Simulation summary

bismuthinite (Bi2S3) (Pnma) / HSE06+D3(BJ) / theoretical smallest direct gap: 1.914 eV; vs measured: Bi2S3 (Pnma): smallest direct gap 1.7 eV (electrodeposited film)
PbSbO2F (P2_1/m) / DFT (LDA) / theoretical smallest direct gap: 2.548 eV
CaCu2SiS4 (I-42m), on the lattice of SrCu2SiS4 / hybrid DFT (HSE06) / theoretical smallest direct gap: 2.672 eV
Cd2Zn3S2Se3 (Imm2), ε = -2.25% along [010], all other strain components zero / DD-PBE0 / theoretical smallest direct gap: 2.159 eV
B8 magnesium telluride, +1.5% equibiaxial strain in (0001), other strain components zero / AM05 / theoretical smallest direct gap: 1.595 eV; vs measured: unstrained MgTe (F-43m): band gap 3.67 eV (2 K)
barium triselenide (BaSe3) (P-42_1m) / hybrid DFT (HSE06) / theoretical smallest direct gap: 2.009 eV; vs measured: smallest direct gap 1.7 eV (powder, optical absorption edge)
Al3As2Sb (Cmc2_1), in the unit cell of Ga3As2Sb / HSE03 / theoretical smallest direct gap: 1.752 eV
Pb2BO3Br (P321) / hybrid DFT (HSE06) / theoretical smallest direct gap: 4.425 eV; vs measured: band gap 3.33 eV (UV absorption edge)
zinc blende ZnTe / SCAN+rVV10 / theoretical smallest direct gap: 1.655 eV; vs measured: band gap 2.2 eV (cubic, 298 K)
AuLaO2 (R-3m) / M05 / theoretical smallest direct gap: 4.859 eV
AgAlTe2 (P3m1) / hybrid DFT (HSE06) / theoretical smallest direct gap: 1.156 eV / reciprocal of the direction-averaged inverse hole effective mass: 0.339 m₀; vs measured: AgAlTe2 (I-42d): band gap 2.3 eV
CaSbO2Cl (P2_1/m), +2% equibiaxial strain in (001), other strain components zero / GW (G₀W₀@HSE06) / theoretical smallest direct gap: 5.882 eV
CsMg4Sb3 (P4/mmm) / hybrid DFT (HSE06) / theoretical smallest direct gap: 1.558 eV
gallium niobate (GaNbO4) (C2/m) / DD-PBE0 / theoretical smallest direct gap: 6.062 eV
CsRbK4Te2H2 (I4/mmm) / r²SCAN+D3(BJ)-ATM / theoretical smallest direct gap: 2.866 eV
Cs2InBiIBr5 (P1) / hybrid DFT (HSE06) / theoretical smallest direct gap: 1.150 eV
Sr2AlTaO6 (C2/m) / TPSSh / theoretical smallest direct gap: 4.629 eV
SbSO (I4/mmm) / hybrid DFT (HSE06) (remark: doubtful) / theoretical smallest direct gap: 1.416 eV
high-temperature Ru2Ge3, at 3 GPa / MN12-SX / theoretical smallest direct gap: 1.220 eV; vs measured: Ru2Ge3 (high-temperature, P-4c2) at ambient pressure: band gap 0.34 eV (thermal gap)
M'-yttrium tantalate (P2/c), [010]–[100] shear strain: +1.5% / GLLB-SC / theoretical smallest direct gap: 7.130 eV; vs measured: unstrained YTaO4 (C2/c): optical gap 5.0 eV (single crystal, absorption edge from Tauc plots of polarized transmittance)
HfPtS2Se2 (Cm) / HSE03 (remark: doubtful: the cells may differ in a second way, such as a distortion that only some of them made, so their differences needn't come from the stated change) / theoretical smallest direct gap: 1.567 eV
BeZn2CdSeTe3 (Pm) / HSE12 / theoretical smallest direct gap: 2.062 eV
Y2Ag2Se3S (Cm), at 2 GPa / r²SCAN+D3(BJ) / theoretical smallest direct gap: 2.072 eV
stannous oxide (SnO) (Pmn2_1), [100]–[001] shear strain: +1.2% / DD-RSH-CAM / theoretical smallest direct gap: 3.032 eV; vs measured: unstrained SnO (P4/nmm): smallest direct gap 2.27 eV
PbHgSeTe (P3m1), in the unit cell of CdHgSeTe / hybrid DFT (HSE06) (remark: doubtful: a control may not isolate what it is meant to, or may not be quite as described) / theoretical smallest direct gap: 0.882 eV
MgHgSe2 (I-42d), uniaxial strain ε = +1% along [001] / hybrid DFT (HSE06) / theoretical smallest direct gap: 1.656 eV / E(ε) − E(0): 0.248 meV per atom / σ_uniaxial (tensile > 0): 0.290 GPa
calcium bromide (CaBr2) (R-3m), in the unit cell of CaCl2 / HSE06+D3(BJ) / theoretical smallest direct gap: 5.899 eV
La2Zn2AsSbO2 (P4mm), (001) biaxial strain, ε = +0.8% / GAM / theoretical smallest direct gap: 0.293 eV
aluminium niobate (AlNbO4) (F-43m) / B3PW91 / theoretical smallest direct gap: 7.112 eV
Pb2CdS3 (P-3m1) / TASK / theoretical smallest direct gap: 1.872 eV
zinc-blende GaSb (F-43m), +3.6% shear strain between [001] and [110] / DFT (r2SCAN) / theoretical smallest direct gap: 0.284 eV; vs measured: unstrained GaSb (zinc blende, F-43m): band gap 0.72 eV (300 K, optical absorption)
Cd6SeS3Te2 (C2) / hybrid DFT (HSE06) / theoretical smallest direct gap: 1.394 eV